When W on the Si site in hexagonal Bi2Si3O9 [P63/m, hexagonal] (1 of 6 replaced) is calculated with DD-RSH-CAM (remark: doubtful), the calculated widest gap near the Fermi level is 4.025 eV.

We ran DFT (PBEsol) on Au on the Ag site in stannite AZTS (1 of 8 replaced) and found that its calculated widest gap near the Fermi level is 0.328 eV and its calculated gap between filled and empty levels is 0.328 eV.

When monoclinic lead(II) zirconate (PbZrO3) [P21/c, monoclinic] is calculated with r2SCAN meta-GGA, the calculated widest gap near the Fermi level is 3.405 eV and the calculated gap between filled and empty levels is 3.405 eV.

We ran DFT (PBEsol) on a sheet of aluminum chloride oxide (AlOCl) and found that its calculated widest gap near the Fermi level is 4.224 eV and its calculated gap between filled and empty levels is 4.224 eV.

We ran HSE06 hybrid DFT on a neutral vacant Rb site in monoclinic Rb2Te5 [C2/m, monoclinic] (28-atom host supercell) and found that its calculated widest gap near the Fermi level is 1.029 eV and its calculated gap between filled and empty levels is 0.000 eV.

We ran r2SCAN+D3(BJ)-ATM on Bi on the Te site (4-fold site) in orthorhombic BaMgTe2O7 [Ama2, orthorhombic] (1 of 12 replaced) and found that its calculated widest gap near the Fermi level is 2.454 eV and its calculated gap between filled and empty levels is 0.383 eV.

We ran HSE06 hybrid DFT on Nb substituting for Si (site 2 of 2) in alpha-SrSiO3 [C2/c] (1 in 6) and found that its calculated widest gap near the Fermi level is 3.426 eV, its calculated gap between filled and empty levels is 2.351 eV and its net spin moment of the cell is 1 μB.

When Cd on the Cu site (site 1 of 2) in kesterite copper zinc tin selenide (1 of 8 replaced) is calculated with HSE06 hybrid DFT (remark: doubtful), the calculated widest gap near the Fermi level is 0.574 eV. Experimentally, undoped Cu2ZnSnSe4 (I-4) has a band gap of 1.0 eV.

When a neutral S-on-Se antisite defect in trigonal Mo3S5Se [P3m1, trigonal] (36-atom host supercell) is calculated with HSE06 hybrid DFT, the calculated widest gap near the Fermi level is 1.142 eV and the calculated gap between filled and empty levels is 1.142 eV.

We ran HSE06 hybrid DFT on tetragonal Ba2ZrS2Te2 [I4/mmm, tetragonal] and found that its calculated widest gap near the Fermi level is 0.619 eV and its calculated gap between filled and empty levels is 0.619 eV.

We ran LAK on a neutral As-on-P antisite defect (next to 4 B) in monoclinic AlB2P2As [P21, monoclinic] (48-atom host supercell) and found that its calculated widest gap near the Fermi level is 0.838 eV and its calculated gap between filled and empty levels is 0.838 eV.

We ran HSE12 on N on the O site (next to 1 P) in serrabrancaite (H2MnPO5) (1 of 20 replaced) (remark: not the ground state) and found that its calculated widest gap near the Fermi level is 3.085 eV, its calculated gap between filled and empty levels is 3.085 eV, its net spin moment of the cell is 15 μB and its largest spin moment on one atom is 3.505 μB.

We ran M05-2X on Sn substituting for Ge (site 1 of 2) in ScGeSbTe4 [Cm] (12.5% Sn) (remark: doubtful: the cells may differ in a second way, such as a distortion that only some of them made, so their differences needn't come from the stated change) and found that its calculated widest gap near the Fermi level is 2.755 eV and its calculated gap between filled and empty levels is 2.755 eV.

When chalcopyrite silver aluminum ditelluride is calculated with HSE06 hybrid DFT, the calculated widest gap near the Fermi level is 2.113 eV and the calculated gap between filled and empty levels is 2.113 eV. In experiments on it, the band gap is 2.27 eV.

We ran r2SCAN+rVV10 on Bi on the Pt site in monoclinic SnPtS3Se [Cm, monoclinic] (1 of 6 replaced) and found that its calculated widest gap near the Fermi level is 0.623 eV and its calculated gap between filled and empty levels is 0.000 eV.

When monoclinic CuInW2O8 [P2, monoclinic] is calculated with DFT-LDA, the calculated widest gap near the Fermi level is 0.680 eV and the calculated gap between filled and empty levels is 0.680 eV.

We ran PBE0-1/3 on rhombohedral beta-CuCNS and found that its calculated widest gap near the Fermi level is 4.945 eV and its calculated gap between filled and empty levels is 4.945 eV. Experiment gives CuCNS (R3m) an optical gap of 3.6 eV (β, p-type, absorption edge at 345 nm, diffuse reflectance).

When orthorhombic ordered Mg0.2Zn0.8O [Immm, orthorhombic] is calculated with HSE06 hybrid DFT, the calculated widest gap near the Fermi level is 3.130 eV and the calculated gap between filled and empty levels is 3.130 eV. Experiment gives Mg0.2Zn0.8O (wurtzite, P63mc) a band gap of 3.58 eV (film, 300 K, UV-Vis transmittance and reflectance).

We ran B3PW91 on trigonal SbTe [P-3m1, trigonal] (remark: doubtful) and found that its calculated widest gap near the Fermi level is 0.352 eV and its calculated gap between filled and empty levels is 0.352 eV.

We ran HSE06 hybrid DFT on Pb3SnTe4 [Cmmm] and found that its calculated widest gap near the Fermi level is 0.756 eV and its calculated gap between filled and empty levels is 0.756 eV.

When Zr on the Y site in monoclinic yttrium disulfide (YS2) [C2/m, monoclinic] (1 of 8 replaced) is calculated with HSE06 hybrid DFT, the calculated widest gap near the Fermi level is 1.808 eV, the calculated gap between filled and empty levels is 0.624 eV, the net spin moment of the cell is 1 μB and the largest spin moment on one atom is 0.539 μB.

We ran r2SCAN meta-GGA on Sn on the As site in monoclinic NaScAs2O7 [C2, monoclinic] (16.7% Sn-doped) and found that its calculated widest gap near the Fermi level is 3.351 eV and its calculated gap between filled and empty levels is 0.630 eV.

We ran r2SCAN meta-GGA on monoclinic Cd5InHg2Zn4S12 [Cm, monoclinic] (two dopants in close proximity) (remark: doubtful) and found that its calculated widest gap near the Fermi level is 0.699 eV.

We ran HSE06 hybrid DFT on a neutral native K interstitial in monoclinic KAlS2 [C2, monoclinic] (32-atom host supercell) (remark: doubtful: the moment doesn't fit the electron count, so bands are partly filled on this k-mesh) and found that its calculated widest gap near the Fermi level is 3.832 eV, its calculated gap between filled and empty levels is 0.000 eV, its net spin moment of the cell is 0.750 μB and its largest spin moment on one atom is 0.031 μB.

When Sn substituting for Al in Al2B5N7 [Cm] (1 in 6) is calculated with rVV10 (remark: doubtful: the cells may differ in a second way, such as a distortion that only some of them made, so their differences needn't come from the stated change), the calculated widest gap near the Fermi level is 1.446 eV and the calculated gap between filled and empty levels is 0.000 eV.

We ran r2SCAN+rVV10 on As on the P site in monoclinic Cd3PCl3 [Pm, monoclinic] (1 of 4 replaced) and found that its calculated widest gap near the Fermi level is 1.504 eV and its calculated gap between filled and empty levels is 1.504 eV. Measurements on undoped Cd3PCl3 (phase not stated) find an optical gap of 2.7 eV (UV-visible absorption).

We ran optB88-vdW on C on the N site (site 5 of 8) in monoclinic YSc4In3N8 [Pm, monoclinic] (1 of 16 replaced) and found that its calculated widest gap near the Fermi level is 0.908 eV and its calculated gap between filled and empty levels is 0.000 eV.

We ran r2SCAN+D3(BJ)-ATM+SOC on stannite CZGeS and found that its calculated widest gap near the Fermi level is 0.809 eV and its calculated gap between filled and empty levels is 0.809 eV. As measured, Cu2ZnGeS4 (I-42m) has a band gap of 2.25 eV (stannite, 300 K, direct).

When a neutral Al-on-In antisite defect in orthorhombic InGa2AlAs4 [Pmm2, orthorhombic] (32-atom host supercell) is calculated with HSE06 hybrid DFT, the calculated widest gap near the Fermi level is 1.379 eV and the calculated gap between filled and empty levels is 1.379 eV.

We ran DD-r2SCANH on trigonal Hf2ZrS4Se2 [P3m1, trigonal] and found that its calculated widest gap near the Fermi level is 1.474 eV and its calculated gap between filled and empty levels is 1.474 eV.

When Ga on the Cd site (site 1 of 5) in monoclinic Cd5HgS3Se3 [Cm, monoclinic] (1 of 15 replaced) is calculated with HSE06 hybrid DFT, the calculated widest gap near the Fermi level is 1.320 eV and the calculated gap between filled and empty levels is 0.000 eV.

We ran B3PW91 on chalcopyrite zinc silicon diarsenide and found that its calculated widest gap near the Fermi level is 2.190 eV and its calculated gap between filled and empty levels is 2.190 eV. Experiment gives it a band gap of 1.74 eV.